Calculations on MnBaSb2 (space group #139) (at 1.5 GPa) with PBE+U yield a highest spin magnetic moment among all atomic sites of 4.342 Bohr magnetons. In the lab, MnBaSb2 (I4/mmm) shows an ordered moment of 3.95 μB (for Mn, at 4 K, by neutron diffraction, on a single crystal).
Calculations on VNbCd2O7 (space group #46) with PBE+U yield a highest spin magnetic moment among all atomic sites of 0.000 Bohr magnetons.
Calculations on V2Li3SbO6 (space group #12) with PBE+U yield a highest spin magnetic moment among all atomic sites of 2.630 Bohr magnetons.
Calculations on β-VLiAsO5 (under uniaxial strain of +0.75% in the [100] direction) with DFT-PBE yield a highest spin magnetic moment among all atomic sites of 0.957 Bohr magnetons, an elastic strain energy of 0.025 meV per atom and an applied uniaxial stress (σ > 0 for tension) of 0.346 GPa.
With DFT-PBE, we obtain for pyrochlore gadolinium stannate a highest spin magnetic moment among all atomic sites of 6.776 Bohr magnetons. As measured, it has an ordered moment of 6 μB (pyrochlore, for Gd, 0.1 K, powder neutron diffraction).
With PBE+U, we obtain for V2ZnCdO7 (space group #46) a highest spin magnetic moment among all atomic sites of 0.000 Bohr magnetons.
Calculations on V2MnCuO6 (space group #146) with DFT-r2SCAN yield a highest spin magnetic moment among all atomic sites of 4.390 Bohr magnetons.
Calculations on CoCs2C2O6 (space group #43) with PBE+U yield a highest spin magnetic moment among all atomic sites of 2.680 Bohr magnetons.
Calculations on VSnTe4 (space group P3m1) (spins ferromagnetic) with DFT-HSE06 yield a highest spin magnetic moment among all atomic sites of 2.151 Bohr magnetons.
With PBE+U, we obtain for CCoTS (space group #42) a highest spin magnetic moment among all atomic sites of 2.393 Bohr magnetons.
Calculations on CrZnLi2F7 (space group #46) with PBE+U yield a highest spin magnetic moment among all atomic sites of 2.920 Bohr magnetons.
Calculations on BaMnO3 (space group Pm-3m) with DFT-PBE yield a highest spin magnetic moment among all atomic sites of 2.530 Bohr magnetons. In experiments on BaMnO3 (hexagonal, P63/mmc), the ordered moment is 3 μB (for Mn, 1.8 K).
With revPBE, we obtain for TiIn2MnO6 (space group #187) (under uniaxial strain of -3% in the [11-20] direction) a highest spin magnetic moment among all atomic sites of 3.399 Bohr magnetons.
Calculations on VZrCa2O6 (space group #2) with DFT-r2SCAN yield a highest spin magnetic moment among all atomic sites of 0.960 Bohr magnetons.
Calculations on Rb2B2VO6 (space group #166) with PBE+U yield a highest spin magnetic moment among all atomic sites of 1.050 Bohr magnetons.
Calculations on sodium ferrite (space group #12) with DFT-PBE yield a highest spin magnetic moment among all atomic sites of 3.799 Bohr magnetons. In experiments on NaFeO2 (β, Pna21), the ordered moment is 4.2 μB (for Fe, 290 K).
With HSEsol, we obtain for AlCr2VO6 (space group #146) (remark: not the ground state) a highest spin magnetic moment among all atomic sites of 2.498 Bohr magnetons.
Calculations on TaTi2HfO8 (space group #65) with DFT-r2SCAN yield a highest spin magnetic moment among all atomic sites of 0.439 Bohr magnetons.
Calculations on Mn2HfSr3O9 (space group #123) (keeping the Sr3HfTi2O9 lattice) with DFT-PBE yield a highest spin magnetic moment among all atomic sites of 2.794 Bohr magnetons.
Calculations on NiTl2Si2O6 (space group #43) with PBE+U yield a highest spin magnetic moment among all atomic sites of 1.800 Bohr magnetons.
Calculations on CrBiSr2O5 (space group #46) with PBE+U yield a highest spin magnetic moment among all atomic sites of 2.990 Bohr magnetons.
With DFT-PBE, we obtain for NiB2C2 (space group #58) a highest spin magnetic moment among all atomic sites of 0.000 Bohr magnetons.
With PBE+U, we obtain for Ni3FeMg2O8 (space group #166) a highest spin magnetic moment among all atomic sites of 4.170 Bohr magnetons.
Calculations on SnCo2Lu6 (space group #71) with DFT-PBE yield a highest spin magnetic moment among all atomic sites of 0.000 Bohr magnetons.
With PBE+U, we obtain for TiFe2PbO6 (space group #146) ((0001) plane strained biaxially by +1%, remaining dimensions unchanged) a highest spin magnetic moment among all atomic sites of 4.122 Bohr magnetons.
Calculations on Fe3Co3Si2 (space group R3m) (-4.5% biaxial strain in the (0001) plane, other dimensions held) with DFT-PBEsol yield a highest spin magnetic moment among all atomic sites of 2.545 Bohr magnetons, an elastic strain energy of 93.66 meV per atom and an average in-plane normal stress (+ tensile, − compressive) of -33.57 GPa.
Calculations on layered perovskite VSr2O4 with DFT-HSE06 (remark: doubtful: the cells may be in different spin or electronic states, so their differences needn't come from the stated change) yield a highest spin magnetic moment among all atomic sites of 1.038 Bohr magnetons.
With DFT-r2SCAN, we obtain for rutile-type manganese difluoride a highest spin magnetic moment among all atomic sites of 4.216 Bohr magnetons. Experimentally, it has an ordered moment of 5 μB (rutile, for Mn).
Calculations on VSbO3 (space group #9) with PBE+U yield a highest spin magnetic moment among all atomic sites of 1.900 Bohr magnetons.
Calculations on V3SnO4F6 (space group #225) with DFT-r2SCAN yield a highest spin magnetic moment among all atomic sites of 1.260 Bohr magnetons.
Calculations on WNi2Sr3O9 (space group #164) with DFT-r2SCAN yield a highest spin magnetic moment among all atomic sites of 1.180 Bohr magnetons.
Calculations on FeMnO3 (space group #161) (at 12 GPa) with DFT-PBEsol yield a highest spin magnetic moment among all atomic sites of 2.179 Bohr magnetons.